When In5N4P (R3m, rhombohedral) is calculated with r2SCAN-L, the density of states within about 0.2 eV of the Fermi level is 0.069 states/eV per atom.

We ran BEEF-vdW on HfPbK2Te4 (P2/m, monoclinic) (at a pressure of 2 GPa) (remark: without LO-TO splitting) and found that its highest zone-center phonon frequency is 165 cm-1.

When Pd3Nb (Fmmm, orthorhombic) is calculated with HISS, the volume is 15.0 Å³/atom. In experiments on Pd3Nb (I4/mmm), the volume is 14.90 Å³/atom (diffraction).

We ran PET-OMAD-S (machine-learned potential) on Ba2GaTaO6 (P4/mmm) and found that its volume is 13.2 Å³/atom.

We ran MS-PBEl on Au3In (P63/mmc) and found that its density of states within about 0.2 eV of the Fermi level is 0.333 states/eV per atom.

We ran r²SCAN on TaHf3CN3 (Pmmm, orthorhombic) and found that its formation energy is -1.51 eV/atom.

When SnSbSe (Pmn2_1, orthorhombic) is calculated with PET-MAD-S 1.6 (machine-learned potential), the lowest optical phonon at the zone centre (negative if imaginary) is 22.92 cm⁻¹.

When Rb2NaAgTiSe4 (C222) (at 8 GPa) is calculated with rMS-RPBEl, the volume is 25.7 Å³/atom.

When AlGa2Sb3 (I-4m2, tetragonal) is calculated with HSE, the computed smallest direct gap is 1.079 eV.

When WMoO6 (R3m) is calculated with N12, the bulk modulus is 137 GPa.

When beta-silicon nitride (strained +3.38% in shear between [0001] and [11-20]) is calculated with PET-OMAD-S (machine-learned potential), the energy relative to the unstrained cell is 3.335 meV/atom and the shear stress is 3.009 GPa.

We ran PBEsol+DMFT on Ta2W2Mo (I4mm) and found that its largest lasting moment of a d shell in the paramagnet is 0.000 μB, its largest instantaneous moment of a d shell is 1.720 μB and its mass enhancement of the quasiparticles is 1.015.

We ran r2SCAN+D3(BJ) on Ti3Si4C7 (R3m) (-2% biaxial strain in the (10-10) plane) and found that its volume is 11.0 Å³/atom.

We ran GGA-PBEsol on Co4ZrMg (F-43m, cubic) and found that its volume is 12.8 Å³/atom.

When TaCu (Cmcm) is calculated with r2SCAN+rVV10, the volume is 14.6 Å³/atom.

When H2InCl5 (P1) is calculated with DFT-LDA, the volume is 20.4 Å³/atom.